Compound, Space group, Case, Theory, Remark, Result, experiment
trigonal Cr4Mg2CAs, "P-3m1, No. 164", -, PBEsol, -, lowest zone-center optical phonon frequency (negative if imaginary) 63.06 cm^-1, -
tetragonal HfFe2Pd9, "P4/mmm, No. 123", +2% biaxial strain parallel to (110), HSE12s, -, magnetic moment per atom 0.77 μ_B/atom, -
orthorhombic indium(II) sulfide, "Pnnm, No. 58", -3% strain applied along the [100] axis, GLLB-SC, -, calculated smallest valence-to-conduction band gap at the same k-point 2.842 eV, "unstrained InS (Pnnm): smallest direct gap 2.45 eV (single crystal, 290 K, electroreflectance)"
orthorhombic Al3P2Sb, "Immm, No. 71", at the lattice parameters of Al3As2Sb, r2SCAN, -, DOS near EF (about ±0.2 eV) 0.245 states/eV per atom, -
monoclinic Cs2Ge2Se5, "P21/c, No. 14", -, r2SCAN, -, atomic volume 39.0 Å^3/atom, -
Nb2O5, Pnma, -, optB86b-vdW, doubtful, mh* (harmonic average over directions) 3.218 m_0, -
MgZrTe2, P63/mmc, at 2 GPa, MS2, doubtful: the gap is so narrow that the bands may be inverted, mh* (harmonic average over directions) 0.612 m_0, -
orthorhombic Mn3Ir13, "Amm2, No. 38", -, PBEsol, not the ground state, longitudinal wave speed cL in a polycrystal 5.403 km/s; transverse elastic wave velocity in the polycrystal 3.225 km/s; Debye characteristic temperature from elastic data 445.1 K, -
ScInC3N6, Cm, -, PBEsol, -, optical transition energy (median) 5.558 eV, -
cubic YGa12, "Fm-3m, No. 225", -, PBEsol, -, bulk elastic modulus 55 GPa, -
tetragonal SrZrN2, "I-42d, No. 122", -, r2SCAN-L, -, electron effective mass m* 0.57 m_0, -
orthorhombic Rh3PtAl4, "Pmmm, No. 47", -, r2SCAN, -, DOS near EF (about ±0.2 eV) 0.250 states/eV per atom, -
trigonal Hf2NbSe3Te3, "P3m1, No. 156", -, r2SCAN+rVV10, -, atomic volume 26.7 Å^3/atom, -
ZrAu2Al, P63/mmc, -1.6% biaxial strain in the (0001) plane, LAK, -, DOS near EF (about ±0.2 eV) 0.530 states/eV per atom, -
tetragonal NbCrMo6, "P4/mmm, No. 123", -, PET-OMat-S (machine-learned potential), without LO-TO splitting, maximum zone-center phonon frequency (no LO-TO splitting) 266 cm^-1, -
tetragonal CrRhPd6, "P4/mmm, No. 123", -, LDA, not the ground state; doubtful, magnetic moment per atom 0.19 μ_B/atom, -
triclinic C24H20ClNO2Se2, "P-1, No. 2", -, rev-vdW-DF2, -, calculated smallest valence-to-conduction band gap at the same k-point 0.880 eV, -
orthorhombic GeAsSe, "Pnna, No. 52", -, rev-vdW-DF2, -, electron effective mass m* 0.32 m_0, -
SrLaPt2P2, P-3m1, "+2% biaxial strain in the (0001) plane, other dimensions held", r2SCAN, doubtful, energy relative to the unstrained structure 15.82 meV/atom, -
orthorhombic ScNbZr2Ti4As4, "Amm2, No. 38", -, MACE-MPA-0 (machine-learned potential), -, Hill shear modulus 70.81 GPa; polycrystalline Young's modulus (Hill) 183.5 GPa; Voigt-Reuss-Hill Poisson ratio ν_VRH 0.296; longitudinal wave speed cL in a polycrystal 6.115 km/s; transverse elastic wave velocity in the polycrystal 3.292 km/s; Debye characteristic temperature from elastic data 424.0 K, -
cubic KCaTa2O6, "Fm-3m, No. 225", at the lattice parameters of KBaTa2O6, r2SCAN, -, "mean nearest-neighbor separation 2.191 Å; ⟨dNN⟩ (Ca site, 12-fold coordination) 2.862 Å", -
monoclinic Hf2Zr2Se7Te, "Cm, No. 8", "under uniaxial strain of +2% in the [001] direction, other dimensions fixed", HSE06+D3(BJ), -, calculated electronic band gap 0.42 eV, -
triclinic C4H8N2O2Se, "P-1, No. 2", external pressure of 4.5 GPa, r2SCAN+D3(BJ), doubtful: the cell isn't fully relaxed, calculated electronic band gap 2.25 eV, -
monoclinic Sc5SiSe4S, "C2/m, No. 12", -1% biaxial strain parallel to (001), r2SCAN, -, unit-cell parameter a 11.97 Å; length of lattice vector b 5.395 Å; lattice constant c 7.640 Å; mass density 4.254 g/cm³; mean nearest-neighbor separation 2.641 Å; minimum first-shell coordination distance d_min of Si 2.638 Å, -